Simulation summary

* FePd6Ni (space group P4/mmm): EAM (force field) shear modulus (Hill average) 55.72 GPa, Young's modulus (Hill average) 152.3 GPa, elastic constant C11 233.6 GPa, elastic constant C12 169.1 GPa, elastic constant C13 169.5 GPa, elastic constant C33 232.1 GPa
* GaSCl (space group R3m): rev-vdW-DF2 shear modulus (Hill average) 16.11 GPa, Young's modulus (Hill average) 40.55 GPa, elastic constant C11 89.28 GPa, elastic constant C12 24.34 GPa, elastic constant C13 7.57 GPa
* Ru4ZnGa5 (space group P4/mmm): DFT (PBEsol) (remark: doubtful) shear modulus (Hill average) 77.60 GPa, Young's modulus (Hill average) 204.3 GPa, elastic constant C44 75.72 GPa, Poisson's ratio (Hill average) 0.316, longitudinal speed of sound in a polycrystal 5.380 km/s, transverse speed of sound in a polycrystal 2.788 km/s
* WAu7 (space group Fm-3m): DFT (r2SCAN) shear modulus (Hill average) 18.66 GPa, Young's modulus (Hill average) 54.04 GPa, elastic constant C11 190.7 GPa, elastic constant C12 166.0 GPa, elastic constant C44 24.65 GPa, Poisson's ratio (Hill average) 0.448
* ordered BaSe0.8Te0.2 (space group I4/m), in the unit cell of Sr5Se4Te: DFT (PBEsol) shear modulus (Hill average) 25.99 GPa, Young's modulus (Hill average) 69.71 GPa, elastic constant C11 154.4 GPa, elastic constant C12 45.81 GPa, elastic constant C13 19.74 GPa
* Co2Ag3Cu2 (space group C2/m): EAM (force field) shear modulus (Hill average) 31.71 GPa, Young's modulus (Hill average) 87.80 GPa, Poisson's ratio (Hill average) 0.384, longitudinal speed of sound in a polycrystal 4.218 km/s, transverse speed of sound in a polycrystal 1.828 km/s, elastic Debye temperature 253.8 K
* Hf8Ir4As3P (space group Cm): PET-OMat-S (machine-learned potential) shear modulus (Hill average) 64.53 GPa, Young's modulus (Hill average) 168.9 GPa, Poisson's ratio (Hill average) 0.309, longitudinal speed of sound in a polycrystal 4.143 km/s, transverse speed of sound in a polycrystal 2.178 km/s, elastic Debye temperature 273.1 K
* Sn3Zn3SeTe5 (space group P2/m): PET-OMAD-S (machine-learned potential) shear modulus (Hill average) 20.48 GPa, Young's modulus (Hill average) 54.19 GPa, Poisson's ratio (Hill average) 0.323, longitudinal speed of sound in a polycrystal 3.386 km/s, transverse speed of sound in a polycrystal 1.732 km/s, elastic Debye temperature 195.7 K
* PdNi2InSb (space group P3m1): PET-OMat-S (machine-learned potential) shear modulus (Hill average) 41.87 GPa, Young's modulus (Hill average) 112.4 GPa, elastic constant C11 180.7 GPa, elastic constant C12 116.6 GPa, elastic constant C13 73.23 GPa, elastic constant C33 187.9 GPa
* CoNiCuAl2 (space group P3m1): PET-OMat-S (machine-learned potential) shear modulus (Hill average) 55.10 GPa, Young's modulus (Hill average) 145.6 GPa, elastic constant C11 217.9 GPa, elastic constant C12 110.4 GPa, elastic constant C13 75.24 GPa, elastic constant C33 265.9 GPa
* Hg7Se5Te2 (space group R3m): PET-OMAD-S (machine-learned potential) shear modulus (Hill average) 12.11 GPa, Young's modulus (Hill average) 33.40 GPa, elastic constant C11 66.75 GPa, elastic constant C12 37.11 GPa, elastic constant C13 32.86 GPa, elastic constant C33 74.60 GPa
* CuInTe2 (space group Pm): rev-vdW-DF2 (remark: doubtful: the cell is unstable against strain in DFT) shear modulus (Hill average) 10.15 GPa, Young's modulus (Hill average) 26.58 GPa, Poisson's ratio (Hill average) 0.310; vs observed: CuInTe2 (chalcopyrite, I-42d): Young's modulus 64 GPa (ultrasound); CuInTe2 (I-42d): Poisson's ratio 0.313
* Ti3Co4 (space group I4/mmm): EAM (force field) shear modulus (Hill average) 42.61 GPa, Young's modulus (Hill average) 116.0 GPa, elastic constant C11 154.5 GPa, elastic constant C12 129.4 GPa, elastic constant C13 131.4 GPa, elastic constant C33 158.8 GPa
* Co2ZrSi2 (space group I4/mmm): PET-OMat-S (machine-learned potential) shear modulus (Hill average) 98.82 GPa, Young's modulus (Hill average) 249.3 GPa, elastic constant C11 285.7 GPa, elastic constant C12 126.0 GPa, elastic constant C13 111.6 GPa, elastic constant C33 297.0 GPa
* FeCo9Pd2 (space group P3m1): EAM (force field) shear modulus (Hill average) 55.33 GPa, Young's modulus (Hill average) 150.0 GPa, elastic constant C11 247.4 GPa, elastic constant C12 154.4 GPa, elastic constant C13 115.8 GPa, elastic constant C33 292.4 GPa
* ScHfBi (space group P4/nmm): PET-OMAD-S (machine-learned potential) shear modulus (Hill average) 32.33 GPa, Young's modulus (Hill average) 85.36 GPa, elastic constant C11 102.9 GPa, elastic constant C12 75.52 GPa, elastic constant C13 49.77 GPa, elastic constant C33 159.0 GPa
* Pd4Cu3Ga (space group I4/mmm): PET-MAD-S 1.6 (machine-learned potential) shear modulus (Hill average) 37.77 GPa, Young's modulus (Hill average) 104.1 GPa, elastic constant C11 233.5 GPa, elastic constant C12 56.13 GPa, elastic constant C13 135.6 GPa, elastic constant C33 156.0 GPa
* CsCN (space group R3m): PET-OMat-S (machine-learned potential) shear modulus (Hill average) 11.57 GPa, Young's modulus (Hill average) 27.48 GPa, elastic constant C11 25.88 GPa, elastic constant C12 3.94 GPa, elastic constant C13 9.08 GPa, elastic constant C33 41.80 GPa
* LiVOsSn (space group F-43m), in the unit cell of LiNbOsSn: optB88-vdW shear modulus (Hill average) 26.17 GPa, Young's modulus (Hill average) 72.91 GPa, elastic constant C11 159.5 GPa, elastic constant C12 90.79 GPa, elastic constant C44 21.80 GPa
* ordered Sn0.5Ge0.25Si0.25 (space group P-6m2): PET-OMAD-S (machine-learned potential) shear modulus (Hill average) 26.65 GPa, Young's modulus (Hill average) 68.47 GPa, elastic constant C11 91.19 GPa, elastic constant C12 37.44 GPa, elastic constant C13 29.05 GPa, elastic constant C33 103.1 GPa
* KBaHgSb (space group P-43m): PET-OMat-S+D3(BJ) (machine-learned potential) shear modulus (Hill average) 15.44 GPa, Young's modulus (Hill average) 37.28 GPa, elastic constant C11 38.71 GPa, elastic constant C12 12.50 GPa, elastic constant C44 17.22 GPa, Poisson's ratio (Hill average) 0.207
* CaLa2ZrO6 (space group R3): MACE-MPA-0+D3(BJ) (machine-learned potential) shear modulus (Hill average) 52.49 GPa, Young's modulus (Hill average) 135.9 GPa, elastic constant C11 220.8 GPa, elastic constant C12 109.8 GPa, elastic constant C13 64.69 GPa, elastic constant C33 129.0 GPa
* Ba2HfO4 (space group I4/mmm): DFT (r2SCAN) shear modulus (Hill average) 62.21 GPa, Young's modulus (Hill average) 159.1 GPa, elastic constant C11 242.1 GPa, elastic constant C12 59.90 GPa, elastic constant C13 68.96 GPa
* Ir2B3 (space group P63/mmc), in the unit cell of Co2B3: MACE-MPA-0 (machine-learned potential) (remark: doubtful: it relaxed to a cell whose proportions differ from the given one's by over 8%) shear modulus (Hill average) 306.8 GPa, Young's modulus (Hill average) 813.4 GPa, elastic constant C11 1011 GPa, elastic constant C12 523.5 GPa, elastic constant C13 614.7 GPa, elastic constant C33 1727 GPa